{"formula": "Lu1 O3 Tm1", "sg": "R32, No. 155", "xc": "r²SCAN", "remark": "4f moments left out", "net magnetic moment [μB per atom]": 0.00}
{"formula": "Cu2Mg3Ni2O8", "sg": "P-1", "xc": "r²SCAN", "density [g/cm³]": 5.08, "cohesive energy [eV/atom]": 4.74, "states at Fermi level [per eV per atom]": 0.024}
{"formula": "Lu7Ni2", "sg": "C2/c", "xc": "PBE", "volume [Å³ per atom]": 24.7}
{"formula": "Mo9 O25 P1", "sg": "P1, No. 1", "xc": "r2SCAN+U", "net magnetic moment [μB per atom]": 0.00}
{"formula": "Co1 F6 Pd1", "sg": "R-3, No. 148", "xc": "r2SCAN+U fit to orders, mean field", "mean-field Curie temperature by the fit to orders [K]": 22}
{"formula": "CsMnBi", "sg": "P4/nmm", "xc": "r²SCAN", "volume [Å³ per atom]": 36.5}
{"formula": "L21 Ni2MnGa", "xc": "PBE", "formation energy [eV per atom]": -0.27, "experiment": "formation enthalpy -119.2 kJ/mol (298 K, direct reaction calorimetry)"}
{"formula": "β1-Mg3In", "xc": "PBE", "shear modulus [GPa]": 16, "Young's modulus [GPa]": 42}
{"formula": "IrOsO4", "sg": "Cmmm", "xc": "r²SCAN", "net magnetic moment [μB per atom]": 0.00}
{"formula": "La(AsF6)F2", "sg": "C2/c", "xc": "HSE06", "computed least direct gap [eV]": 7.51}
{"formula": "Na3AsS4", "sg": "P-421c", "xc": "G0W0@r2SCAN", "computed excess of the least direct gap over the band gap by G0W0, before the exciton [eV]": 0.00}
{"formula": "AlTiTaO6", "sg": "P2", "xc": "r²SCAN", "computed least direct gap [eV]": 3.37}
{"formula": "B4 Ge2 Mo5 Ti5", "sg": "I4, No. 79", "xc": "r²SCAN", "shear modulus [GPa]": 152, "Young's modulus [GPa]": 370}
{"formula": "Ga1 V1", "sg": "Pmma, No. 51", "xc": "r²SCAN", "largest atomic moment [μB]": 1.81, "magnetisation [T]": 0.00, "size of the spin polarisation at Fermi level [%]": 0.0, "lead of parallel spins over the best other order [meV per magnetic atom]": -64}
{"formula": "O1-cobalt(IV) oxide", "case": "no spin", "xc": "r2SCAN+rVV10", "density [g/cm³]": 5.52, "cohesive energy [eV/atom]": 4.57, "states at Fermi level [per eV per atom]": 0.898}
{"formula": "Ge2 Ni4 Si1 Sn1", "sg": "Pm, No. 6", "xc": "r²SCAN", "net magnetic moment [μB per atom]": 0.00}
{"formula": "Cs2HgPdCl6", "sg": "I4/mmm", "xc": "r2SCAN+rVV10", "density [g/cm³]": 4.52, "energy above competing phases [meV/atom]": -17, "cohesive energy [eV/atom]": 2.94}
{"formula": "Au2ReCl6", "sg": "P2/c", "xc": "r2SCAN+rVV10", "density [g/cm³]": 5.99, "energy above competing phases [meV/atom]": 25, "cohesive energy [eV/atom]": 3.23}
{"formula": "tetraphosphorus pentasulfide", "sg": "P21, No. 4", "xc": "HSE06", "computed band gap [eV]": 3.13}
{"formula": "Br6 Ca1 Cs2 Ge1", "sg": "Fm-3m, No. 225", "xc": "r²SCAN", "computed band gap [eV]": 3.57}
{"formula": "Cr3 Cs1 O8", "sg": "P-3m1, No. 164", "xc": "r2SCAN+U", "formation energy [eV per atom]": -1.96}
{"formula": "Cl1 La1 Nb2 O7 Rb2", "sg": "P4/mmm, No. 123", "xc": "r²SCAN", "volume [Å³ per atom]": 17.5, "experiment": "volume 17.33 Å³/atom (diffraction)"}
{"formula": "Cl6 Co1 Cs2 V1", "sg": "Pmma, No. 51", "xc": "r2SCAN+U+rVV10", "density [g/cm³]": 3.67, "energy above competing phases [meV/atom]": 0}
{"formula": "Fe1 Ni1 S15", "sg": "P1, No. 1", "xc": "PBE", "net magnetic moment [μB per atom]": 0.12}
{"formula": "YNi2Ge", "sg": "P63/mmc", "xc": "r²SCAN", "bulk modulus [GPa]": 108}
{"formula": "baddeleyite-type NbON", "sg": "P21/c", "xc": "r²SCAN", "shear modulus [GPa]": 124, "Young's modulus [GPa]": 321}
{"formula": "potassium trifluorochromate(II)", "sg": "P4/mmm, No. 123", "xc": "r2SCAN+U", "net magnetic moment [μB per atom]": 0.00}
{"formula": "Ir1 O4 V1", "sg": "P21, No. 4", "xc": "r²SCAN", "density [g/cm³]": 8.37, "energy above competing phases [meV/atom]": 15, "cohesive energy [eV/atom]": 5.65}
{"formula": "K2LiRhCl6", "sg": "Fm-3m", "xc": "r2SCAN+rVV10", "net magnetic moment [μB per atom]": 0.00}
{"formula": "Ca1 Pd1 Si3", "sg": "I4mm, No. 107", "xc": "r²SCAN", "density [g/cm³]": 4.36, "cohesive energy [eV/atom]": 4.56, "states at Fermi level [per eV per atom]": 0.29}
{"formula": "Fe2GeO5", "sg": "C2/c", "xc": "r2SCAN+U", "largest atomic moment [μB]": 3.86, "magnetisation [T]": 0.00, "lead of parallel spins over the best other order [meV per magnetic atom]": -140}
{"formula": "Mg6 Si1 Sn2", "sg": "Immm, No. 71", "xc": "r²SCAN", "density [g/cm³]": 3.14, "energy above competing phases [meV/atom]": 11, "cohesive energy [eV/atom]": 2.61}